Computed values

| Crystal | Symmetry | System | experiment | Functional | Remark | Result |
|---|---|---|---|---|---|---|
| C$_6$H$_4$F$_4$Br$_2$P$_2$ | P$\bar{1}$, #2 | - | - | rev-vdW-DF2 | - | calculated lowest direct bandgap 3.082 eV |
| CoZrNbSi$_2$ | C2/m, #12 | - | - | GGA-PBEsol | - | E$_{form}$ -0.9 eV atom⁻¹ |
| AuAlSnSe4 | I-4 | - | - | GGA-PBEsol | - | CBM effective mass 0.08 m₀ |
| Mn4SiC2As | P-6m2 | - | - | LDA | not the ground state; doubtful | Voigt–Reuss–Hill shear modulus 72.39 GPa; Hill-averaged Young's modulus 194.3 GPa; elastic constant C$_{11}$ 278.8 GPa; elastic constant C$_{12}$ 119.3 GPa; elastic constant C$_{13}$ 186.1 GPa; elastic constant C$_{33}$ 370.7 GPa |
| V$_3$B$_2$ | P4/mbm, #127 | +0.8% biaxial strain in the (001) plane | unstrained V3B2 (P4/mbm): volume = 10.02 Å³/atom (diffraction) | GGA-PBEsol | - | mean atomic volume 10 A^3/atom |
| GaHf$_4$S$_8$ | F$\bar{4}$3m, #216 | - | - | r²SCAN | - | length of lattice vector a 10.40 Å; density 6.146 g/cc; avg. NN distance r$_{NN}$ 2.458 Å |
| Ni$_6$MnCr | P4/mmm, #123 | - | - | PET-OMat-S (machine-learned potential) | - | Voigt–Reuss–Hill shear modulus 95.83 GPa; Hill-averaged Young's modulus 244.6 GPa; elastic constant C$_{11}$ 260.2 GPa; elastic constant C$_{12}$ 144.1 GPa; elastic constant C$_{13}$ 142.2 GPa; elastic constant C$_{33}$ 262.3 GPa |
| ordered Sn$_{1.5}$SiGe$_{0.5}$N$_4$ | Cm, #8 | at 5 GPa | - | GGA-PBEsol | doubtful | average high-frequency dielectric constant 6.857; polarization-averaged long-wavelength refractive index 2.619 |
| ordered GaSe$_{0.25}$S$_{0.75}$ | C2/m, #12 | C2/m order with 50% unlike pairs | - | r²SCAN+D3(BJ) | - | reciprocal of the direction-averaged inverse hole effective mass 0.418 m₀; energy relative to the Cm ordering -1.749 meV/atom |
| ordered CuZn$_{0.5}$Cd$_{0.5}$GaS$_3$ | P1, #1 | +2.4% biaxial strain in the (001) plane | - | GGA-PBEsol | - | mean biaxial stress (tension positive) 3.507 GPa; reciprocal of the direction-averaged inverse hole effective mass 0.300 m₀ |
| Sn$_2$CaSe$_3$ | P$\bar{3}$m1, #164 | - | - | optB86b-vdW | - | calculated lowest direct bandgap 0.339 eV |
| GaPd$_5$P | P4/mmm, #123 | - | - | AM05 | - | mean atomic volume 14 A^3/atom |
| InAuNi | Imma, #74 | - | - | PET-OMat-S (machine-learned potential) | - | E$_{form}$ -0.1 eV atom⁻¹ |
| Cs$_2$SiF$_6$ (cesium silicofluoride) | Fm$\bar{3}$m, #225 | - | volume = 19.52 Å³/atom (diffraction) | BLYP | - | mean atomic volume 21 A^3/atom |
| AgCu5 | R32 | - | - | PET-OMat-S (machine-learned potential) | - | mean atomic volume 13 A^3/atom |
| Pb6CdSTe6 | R3m | -0.5% biaxial strain in the (0001) plane | - | r²SCAN | - | length of lattice vector a 4.497 Å; lattice parameter c 77.77 Å; density 7.877 g/cc; avg. NN distance r$_{NN}$ 3.161 Å; distance from cadmium to the closest atom in its first coordination shell 3.075 Å; longest Cd bond length in the first coordination shell 3.079 Å |